Calculated properties

Calculations on tetragonal ordered Ba0.8Sr0.2O (No. 87) ([110], [001] shear strain component = +1.12%) with DFT-PBEsol yield a lowest zone-centre optic mode frequency (negative when imaginary) of 52.71 cm^-1, a direction-averaged optical dielectric constant of 4.226 and a long-wavelength refractive index n_∞ averaged over polarisation directions of 2.056.
With optPBE-vdW, we obtain for triclinic nitrogen dioxide (NO2) (No. 2) (at a pressure of 4 GPa) a lowest zone-centre optic mode frequency (negative when imaginary) of 108.4 cm^-1.
With DFT-r2SCAN, we obtain for orthorhombic ZrNi5 (No. 65) a lowest zone-centre optic mode frequency (negative when imaginary) of 134.6 cm^-1.
With DFT-r2SCAN, we obtain for tetragonal Cs2ZnSiTe4 (No. 121) a lowest zone-centre optic mode frequency (negative when imaginary) of 35.63 cm^-1.
With DFT-r2SCAN, we obtain for rhombohedral Si5C3 (No. 160) (-1% strain applied along the [0001] axis) a lowest zone-centre optic mode frequency (negative when imaginary) of 106.5 cm^-1.
With DFT-PBEsol, we obtain for trigonal Al3PAsSb (No. 156) a lowest zone-centre optic mode frequency (negative when imaginary) of 51.64 cm^-1.
Calculations on tetragonal BeCdGe2As4 (No. 82) (+2% strain applied along the [001] axis) with DFT-HSE06 yield a lowest zone-centre optic mode frequency (negative when imaginary) of 73.68 cm^-1.
With DFT-r2SCAN, we obtain for tetragonal CrReNi8 (No. 83) a lowest zone-centre optic mode frequency (negative when imaginary) of 153.4 cm^-1.
Calculations on Tl2SrSnTe4 (I-42m) with DFT-r2SCAN yield a lowest zone-centre optic mode frequency (negative when imaginary) of 22.43 cm^-1.
With PET-OMat-S (machine-learned potential), we obtain for monoclinic Ga3BN2P2 (No. 6) a lowest zone-centre optic mode frequency (negative when imaginary) of 97.05 cm^-1.
With PET-OMat-S (machine-learned potential), we obtain for MgCoNi2C (P4/mmm) a lowest zone-centre optic mode frequency (negative when imaginary) of 143.9 cm^-1.
Calculations on hexagonal ordered Hf2Se0.5S0.5 (No. 187) with DFT-PBEsol yield a lowest zone-centre optic mode frequency (negative when imaginary) of 76.52 cm^-1, a basal-plane ρ_e-ph at 300 K of 45.07 uOhm cm, a ρ_c (phonon-limited, 300 K) of 96.21 uOhm cm, an electron-phonon coupling strength λ of 0.308 and an electron mean free path at 300 K of 4.851 nm.
With DFT-r2SCAN, we obtain for zinc-blende CdS (F-43m) (-0.5% biaxial strain in the (110) plane) a lowest zone-centre optic mode frequency (negative when imaginary) of 231.0 cm^-1, a lattice thermal conductivity (κ_xx + κ_yy + κ_zz)/3 at 300 K of 15.39 W/m-K and an average lattice thermal conductivity of the isotopically pure crystal at 300 K of 16.25 W/m-K. In the lab, unstrained CdS (P63mc) shows a thermal conductivity of 20 W/(m K) (283 K, handbook value).
Calculations on zircon-type lutetium orthovanadate (No. 141) (-1% strain applied along the [110] axis) with DFT-r2SCAN yield a lowest zone-centre optic mode frequency (negative when imaginary) of 94.11 cm^-1, a direction-averaged optical dielectric constant of 4.149 and a long-wavelength refractive index n_∞ averaged over polarisation directions of 2.037.
Calculations on tetragonal SrRhIrGe2 (No. 119) with PET-OMat-S (machine-learned potential) yield a lowest zone-centre optic mode frequency (negative when imaginary) of 112.0 cm^-1.
With DFT-PBEsol, we obtain for rhombohedral Ga4Al3N7 (No. 160) a lowest zone-centre optic mode frequency (negative when imaginary) of 85.13 cm^-1.
With PET-MAD-S 1.6 (machine-learned potential), we obtain for monoclinic KAgAsCl6 (No. 5) a lowest zone-centre optic mode frequency (negative when imaginary) of 29.99 cm^-1.
With PET-MAD-S 1.6 (machine-learned potential), we obtain for trigonal HgCd2SSe2 (No. 156) a lowest zone-centre optic mode frequency (negative when imaginary) of 22.34 cm^-1.
Calculations on rhombohedral Ba2LaRuO6 (No. 148) (-1% strain applied along the [0001] axis) with DFT-HSE06 (remark: not the ground state) yield a lowest zone-centre optic mode frequency (negative when imaginary) of 53.67 cm^-1.
With PET-OMAD-S (machine-learned potential), we obtain for tetragonal K2CdSiSe4 (No. 121) (in the Ag2CdSiSe4 lattice) a lowest zone-centre optic mode frequency (negative when imaginary) of -73.28 cm^-1.
With HSE06+D3, we obtain for monoclinic AlCl2I (No. 12) (remark: doubtful: it relaxed to a cell whose proportions differ from the given one's by over 8%) a lowest zone-centre optic mode frequency (negative when imaginary) of 25.52 cm^-1.
Calculations on orthorhombic ZrRhPdAg (No. 47) with DFT-PBEsol yield a lowest zone-centre optic mode frequency (negative when imaginary) of 130.1 cm^-1.
Calculations on monoclinic CaH4O2BrCl (No. 8) (in the SrH4O2BrCl lattice) with DFT-r2SCAN yield a lowest zone-centre optic mode frequency (negative when imaginary) of 40.76 cm^-1.
Calculations on rhombohedral B2NP (No. 160) with DFT-r2SCAN yield a lowest zone-centre optic mode frequency (negative when imaginary) of 202.4 cm^-1.